DFT results

MgAl2 (space group Immm) by r2SCAN => formation energy 0.0 eV/atom
chalcopyrite-type CuN2P by HSE06 => volume 10 Å³/atom
Na4HgP2 (space group R-3m) by optB86b-vdW => volume 26 Å³/atom; vs experiment: volume = 26.32 Å³/atom (diffraction)
F6KO5Ta3 (space group P-6) by r2SCAN => e_33,max 2.15 C m⁻², maximum longitudinal piezoelectric strain coefficient 102.5 pC/N, maximum longitudinal piezoelectric voltage coefficient 153.2 mV m/N, maximum shear piezoelectric coefficient 205.1 pC/N, piezoelectric d coefficient for hydrostatic loading 0.0 pC/N, maximum thickness-extensional electromechanical coupling k_t² 10.3 %
Cs2FNbO3 (space group Amm2) by HSE06 => calculated E_g^dir 4.72 eV
GaO6Sr2Ta (space group I4/m) by r2SCAN+rVV10 => CBM effective mass 1.54 mₑ
As3CsGeO6 (space group R3m) by r2SCAN => conduction-band density of states effective mass 0.65 mₑ, minimum directional electron effective mass 0.36 mₑ, effective electron mass m_n* in the direction of largest mass 2.87 mₑ, splitting between the lowest and next conduction bands at the conduction band minimum 0.91 eV, hole DOS mass 14.76 mₑ, effective hole mass m_h* along the direction of smallest mass 7.17 mₑ
Ti7InH4 (space group P4/mmm) by PBEsol => calculated density 5.35 g/cm3, total density of states (TDOS) at E_F 1.03 per eV per atom
I3Sb (space group Cc) by r2SCAN+rVV10 (remark: without LO-TO splitting) => highest phonon wavenumber at q = 0 (without LO–TO splitting) 167 cm^-1; vs experiment: I3Sb (R-3): highest zone-centre phonon = 177 cm⁻¹ (powder, Au mode, dispersed in Nujol, infrared absorption)
O9Y2Zr3 (space group P-1) by r2SCAN => electronic contribution to the dielectric constant 4.51, lowest Γ-point optical vibrational wavenumber 84 cm^-1, highest zone-centre phonon wavenumber with the longitudinal-optical (LO) correction 776 cm^-1, mean infrared-active phonon frequency 174 cm^-1
RhVSe4 (space group P-42m) by PBEsol => calculated density 5.12 g/cm3, total density of states (TDOS) at E_F 0.68 per eV per atom
Ba3O6W (space group Fm-3m) by r2SCAN => volume 17 Å³/atom
Cu2GaMg (space group Fm-3m) by r2SCAN => hyperbolic bandwidth 0.00 eV, chroma C* 10, L* value 80, CIE a* -7, b* value -8, smallest eigenvalue of the plasma frequency tensor 7.94 eV
CdInNi3S2 (space group R-3m) by r2SCAN => formation energy -0.5 eV/atom
BrNZr (space group Pmmn) by r2SCAN+rVV10 => interlayer slip barrier per unit area 4.23 meV Å⁻², interlayer slip barrier (harder-to-shear interface if there are two) 4.23 meV Å⁻²
CaPt5 (space group P6/mmm) by r2SCAN => maximum phonon frequency ω_max at the Gamma point (no NAC) 230 cm^-1, lowest optic-mode frequency ω_opt,min 52 cm^-1, Ca vibrational wavenumber (in phase with its own images) 139 cm^-1
high-temperature monoclinic BiO4P by r2SCAN+D4 => magnetization M 0.0 Bohr magnetons per atom
B2CaMg7 (space group P3m1) by PBEsol => formation energy 0.0 eV/atom
CsH4InO4 (space group C2) by r2SCAN => electronic contribution to the dielectric constant 2.82, lowest Γ-point optical vibrational wavenumber 49 cm^-1, highest zone-centre phonon wavenumber with the longitudinal-optical (LO) correction 3747 cm^-1
KPaO3 (space group Pm-3m) by r2SCAN+rVV10 => magnetization M 0.0 Bohr magnetons per atom
In3MoNb2S6 (space group P-62m), wavelength: 633, thickness: 10 by r2SCAN, from the optical spectrum => intraband plasma frequency 3.60 eV
Al2Si5P3 (space group I-4m2) by r2SCAN => volume 20 Å³/atom
BiNaO3 (space group Fd-3m) by r2SCAN => ε_s 16
Ga5Pt3Si (space group P3m1) by r2SCAN => calculated band gap 0.0 eV
GeNiP4Si2 (space group I-42m) by r2SCAN => volume 18 Å³/atom
AgSi3Sr2 (space group Fmmm) by r2SCAN, for the best-conducting or the mean polarisation => energy ħω_pl of the lowest plasma resonance (highest-conductivity or mean polarisation) 12.73 eV
CaNa (space group Pm-3m) by r2SCAN, from the optical spectrum => intraband plasma frequency 5.43 eV
AlCl6Cs2Na (space group Fm-3m) by r2SCAN+rVV10 => volume 26 Å³/atom
F6KLiSi (space group P-31c) by r2SCAN+rVV10 => lowest Γ-point optical vibrational wavenumber 53 cm^-1, highest zone-centre phonon wavenumber with the longitudinal-optical (LO) correction 845 cm^-1
Na2O5Si2 (space group Ccc2) by r2SCAN, of the electrons alone, at long wavelengths => birefringence Δn 0.006, refractive index 1.498; vs experiment: Na2O5Si2 (amorphous): refractive index = 1.51 (at 546.1 nm)
KNbO6W (space group Ima2) by r2SCAN, harmonic => min ω_opt(Γ) (r2SCAN, < 0 if imaginary) -12 cm^-1, ω_max(Γ) (r2SCAN, no LO-TO splitting) 972 cm^-1, DFT (r2SCAN) frequency of the lowest-lying period-doubling lattice mode (imaginary taken as negative) 12 cm^-1, r²SCAN minimum phonon frequency (negative if imaginary, otherwise set to 0) -12 cm^-1, maximum phonon energy ħω_max (r²SCAN) 979 cm^-1
As2Na2Pd (space group Cmcm) by r2SCAN+rVV10 (remark: without LO-TO splitting) => highest phonon wavenumber at q = 0 (without LO–TO splitting) 293 cm^-1